Within r2SCAN+SOC, Ga₂AlN₃ (C2/m, #12) is found to have a hole effective mass (harmonic mean over directions) of 0.659 m₀.

In₂PAs (P4̄m2, #115) was studied in r2SCAN, where its mean atomic volume equals 27.1 Å3/atom.

Zr₃Si₃N₈ (P6̄, #174) was studied in PBEsol, where its mean atomic volume equals 13.5 Å3/atom.

Within PET-OMat-S+D3(BJ) (machine-learned potential), Ga₂S₃ (gallium(III) sulfide) (P3̄m1, #164) is found to have a bulk modulus B of 54 GPa. In the lab, Ga2S3 (Cc) shows a bulk modulus of 47 GPa (powder, high-pressure X-ray diffraction).

B2 TiCo (Pm-3m) was studied in PET-OMat-S (machine-learned potential), where its mean atomic volume equals 13.3 Å3/atom.

Within rev-vdW-DF2, TaPtSe₂Te₂ (P3m1, #156) is found to have a theoretical band gap of 0.00 eV.

A sheet of GeSb₂Te₄ (GST124) (-2% equibiaxial in-plane strain) was studied in PBE, where its theoretical minimum direct band gap equals 0.617 eV.

Cd2SnSiN4 (Pc) (+1.5% shear strain between [010] and [001]) was studied in MACE-MPA-0 (machine-learned potential), where its total energy per atom referenced to zero strain equals 0.603 meV per atom and its shear stress equals 0.911 GPa.

Within PET-OMat-S (machine-learned potential), CdHgS₂ (P3m1, #156) is found to have a mean atomic volume of 26.6 Å3/atom.

HfTi₃O₈ (P2/m, #10) (under biaxial strain of -1.5% in the (100) plane) was studied in SevenNet-0+D3(BJ) (machine-learned potential), where its mean atomic volume equals 10.9 Å3/atom.

Within PET-OMAD-S (machine-learned potential), TaVN2 (Pmm2) (-2% uniaxial strain along [100]) is found to have a lowest ω_opt(Γ) (< 0 if imaginary) of 233.1 1/cm.

Ti₄Pt₃CoSi₈ (Pm, #6) was studied in BLYP (remark: doubtful: it includes the strain energy of another functional's geometry), where its formation enthalpy equals -0.30 eV/atom.

SnSeTe (R3m, #160) (constrained to the MoSeTe lattice) was studied in PBE+D3(BJ), where its lowest ω_opt(Γ) (< 0 if imaginary) equals 70.17 1/cm.

Within r2SCAN, InAlNSb (P3m1, #156) is found to have a mean atomic volume of 21.6 Å3/atom.

Si₂C₃ (I4̄m2, #119) was studied in PBE, where its mean atomic volume equals 9.5 Å3/atom.

Within PBEsol, In₄P₂AsSb (P4̄m2, #115) is found to have a lowest ω_opt(Γ) (< 0 if imaginary) of 37.93 1/cm.

Ga₂B₃N₃P₂ (Cm, #8) (external pressure of 10 GPa) was studied in PET-MAD-S 1.6 (machine-learned potential), where its mean atomic volume equals 9.8 Å3/atom.

shandite Co₃InSnS₂ (under biaxial strain of +3% in the (112̄0) plane) was studied in PBE, where its mean atomic volume equals 16.5 Å3/atom.

Within PBE+D3(BJ), VNb₃S₄Se₄ (P3̄m1, #164) is found to have a lattice parameter a of 3.343 Å, a c-axis lattice parameter of 23.55 Å, a mass density of 5.638 g/cm³, an average nearest-neighbour interatomic distance of 2.491 Å, a shortest Se–neighbor distance in the first coordination shell of 2.481 Å and a longest Se bond length in the first coordination shell of 2.591 Å.

KLaBiTaO6 (P4mm) was studied in r2SCAN+rVV10, where its hole effective mass (harmonic mean over directions) equals 0.842 m₀.

Co4GeSi3 (R3) (-3.6% biaxial strain in the (10-10) plane, other dimensions held) was studied in PBE, where its theoretical band gap equals 0.00 eV.

Mn₃OF₅ (P1̄, #2) (under biaxial strain of +1.5% in the (001) plane) was studied in PBEsol (remark: not the ground state), where its lattice parameter a equals 5.806 Å, its cell parameter along the b axis equals 5.832 Å, its c-axis lattice parameter equals 7.518 Å, its mass density equals 4.140 g/cm³, its average nearest-neighbour interatomic distance equals 2.016 Å and its shortest O–neighbor distance in the first coordination shell equals 1.900 Å.

TiSiS₂ (Pmm2, #25) was studied in PET-MAD-S 1.6 (machine-learned potential) (remark: doubtful: it includes the strain energy of another functional's geometry), where its formation enthalpy equals -0.73 eV/atom.

Within r2SCAN, TiGe (Fm3̄m, #225) is found to have a mean atomic volume of 17.3 Å3/atom.

Within r2SCAN+D3(BJ), SnF₄ (tin(IV) fluoride) (I4/mmm, #139) (under biaxial strain of -1.6% in the (001) plane) is found to have a mean atomic volume of 12.4 Å3/atom. When unstrained SnF4 (I4/mmm) is measured, the volume is 13.01 Å³/atom (diffraction).

TaTiW2 (F-43m) was studied in PBEsol, where its formation enthalpy equals -0.05 eV/atom.

Ba₂TiMnO₆ (Fm3̄m, #225) was studied in SevenNet-0 (machine-learned potential) (remark: not the ground state), where its mean atomic volume equals 12.8 Å3/atom.

Within r2SCAN, Ag (silver) (Fm3̄m, #225) is found to have an electronic DOS in a window of about ±0.2 eV centered on the Fermi energy of 0.258 states/eV per atom, a Fermi velocity averaged over the Fermi surface of 14.71 10⁵ m/s, a polycrystalline shear modulus in the Voigt-Reuss-Hill approximation of 29.94 GPa, an E_Hill of 81.97 GPa, a C11 of 125.5 GPa and a C12 of 93.71 GPa. Experiment gives Ag (Fm-3m) a shear modulus of 30 GPa (polycrystal, annealed, commercial purity), a Young's modulus of 83 GPa (polycrystal, annealed, commercial purity), a C11 of 124 GPa (fcc, 298 K) and a C12 of 93.4 GPa (single crystal, 293 K).

Within PBE, La2NiAl8 (P4/mmm) is found to have a mean atomic volume of 20.0 Å3/atom.

ScAl₅N₆ (R32, #155) was studied in PBE0, where its theoretical minimum direct band gap equals 4.718 eV.

Co₅AgNi₄ (P3m1, #156) was studied in PBEsol, where its electronic DOS in a window of about ±0.2 eV centered on the Fermi energy equals 1.037 states/eV per atom, its electron spin polarization in an energy window around EF equals -69.28 % and its largest local magnetic moment (spin contribution) equals 1.702 μ_B.

Ga₄SeS₃ (P3m1, #156) was studied in PBE+D3(BJ), where its mean atomic volume equals 22.5 Å3/atom.